With DFT-HSE06, we obtain for KSeO2Cl (space group P21/m) (remark: doubtful) an orientationally averaged effective hole mass (harmonic average) of 0.874 m_e.
With PET-OMAD-S+D3(BJ) (machine-learned potential), we obtain for In2SSe2 (space group R-3m) (remark: without LO-TO splitting) a top zone-centre optical mode of 227 1/cm.
Calculations on Ca₄MgSe₅ (space group R3̄m) with DFT-PBEsol yield a c13 of 34.83 GPa, a c33 of 93.87 GPa, a c44 of 40.70 GPa, a VRH Poisson's ratio of 0.237, a speed of sound (longitudinal, polycrystalline) of 5.028 km/s and a transverse sound velocity v_t of the polycrystalline aggregate of 2.953 km/s.
With MACE-MPA-0+D3(BJ) (machine-learned potential), we obtain for 27R-SiC (space group R3m) (-0.8% biaxial strain in the (0001) plane) a V/N of 10.2 Å^3/atom. When unstrained SiC (27-layer polytype, R3m) is measured, the volume is 10.34 Å³/atom (diffraction).
Calculations on Cd3Zn2SSe4 (space group R3m) with Stillinger-Weber (force field) (remark: without LO-TO splitting) yield a top zone-centre optical mode of 369 1/cm.
With MS2, we obtain for VRhSb (space group F4̄3m) a N(E) within ~0.2 eV of E_F of 0.511 states/eV per atom, an average v_F of 2.955 10⁵ m/s, a degree of spin polarisation around E_F of 98.95 % and a largest single-site spin moment (m_max) of 1.054 μB.
With r²SCAN+D3(BJ), we obtain for LaCd₅ (space group P6/mmm) a formation energy of -0.27 eV/atom.
With PET-OMat-S (machine-learned potential), we obtain for BaRhIrAl₂ (space group I4̄m2) a lowest optical phonon frequency at Γ (imaginary shown as negative) of 94.36 1/cm.
Calculations on InGa₃NP₂As (space group Pmm2) (+3% equibiaxial strain in (001)) with DFT-r2SCAN yield an a of 3.945 angstrom, a b-axis length of 7.820 angstrom, a unit cell dimension c of 5.196 angstrom, a density of 4.920 g/cm^3, a mean nearest-neighbour (NN) spacing of 2.212 angstrom and a distance from gallium to the closest atom in its first coordination shell of 1.985 angstrom.
Calculations on SrCaAlNbO₆ (space group F4̄3m) with vdW-DF-cx yield a transverse sound velocity v_t of the polycrystalline aggregate of 4.886 km/s and a Debye temperature derived from elastic moduli of 711.7 K.
With DFT-r2SCAN, we obtain for TlSbCl₆ (space group C2/m) a Voigt–Reuss–Hill shear modulus of 3.30 GPa, a VRH Young's modulus of 8.85 GPa, a VRH Poisson's ratio of 0.342, a speed of sound (longitudinal, polycrystalline) of 1.970 km/s and a transverse sound velocity v_t of the polycrystalline aggregate of 0.966 km/s.
With optB88-vdW, we obtain for Li₂N₃Br (space group P4/mbm) (remark: doubtful) an electron effective mass of 0.70 m_e.
Calculations on Mg2HgPb (space group Fm-3m) (on the lattice of Mg2HgGe) with DFT-r2SCAN yield a mean nearest-neighbour (NN) spacing of 2.954 angstrom and a mean Pb-site bond distance (CN = 8) of 2.954 angstrom.
Calculations on ordered In₀.₅Ga₀.₅P₀.₅Sb₀.₅ (space group P2₁/m) with DFT-PBEsol (remark: without LO-TO splitting) yield a top zone-centre optical mode of 313 1/cm.
Calculations on TaPd₂In (space group P4/mmm) with DFT-HSE06 yield a V/N of 16.7 Å^3/atom.
Calculations on ordered Zr₀.₅Ti₀.₅NbN (space group Pm) with PET-OMat-S (machine-learned potential) yield a V/N of 14.0 Å^3/atom.
With HISS+SOC, we obtain for ordered K₀.₅Na₀.₅TlI₂ (space group P2/m) a calculated E_g (direct) of 3.404 eV.
With PBEsol+SOC, we obtain for Cs₃ClBr₂ (space group P3̄m1) (remark: without LO-TO splitting) a top zone-centre optical mode of 122 1/cm.
With DFT (LDA), we obtain for Sr₆Te₂S₃Se (space group C2) (remark: doubtful: it includes the strain energy of another functional's geometry) a formation energy of -2.04 eV/atom.
Calculations on PdTeSe (space group Pmn2₁) with MS0 yield a N(E) within ~0.2 eV of E_F of 0.502 states/eV per atom and a total energy with respect to the P3m1 structure of 80.49 meV/atom.
With SG4, we obtain for BaAuH3 (space group R3m) a bulk modulus B of 29 GPa.
Calculations on ordered YSn₀.₇₅Ge₀.₂₅ (space group Cm) with MACE-MPA-0 (machine-learned potential) yield a transverse sound velocity v_t of the polycrystalline aggregate of 2.577 km/s and a Debye temperature derived from elastic moduli of 285.3 K.
Calculations on CV₂ (space group P3̄m1) with DFT-r2SCAN yield a N(E) within ~0.4 eV of E_F of 0.526 states/eV per atom, an orientationally averaged unscreened plasma frequency of 2.738 eV, a free-carrier plasma energy in the ab plane of 2.659 eV, a Drude plasma energy ħω_p along the c axis of 2.888 eV, a direction-averaged ρλ of 22.07 10⁻¹⁶ Ω m² and a basal-plane ρλ of 23.26 10⁻¹⁶ Ω m².
Calculations on orthorhombic HgO (+2% equibiaxial strain in (001)) with evGW0@r²SCAN yield a calculated E_g (direct) of 3.233 eV.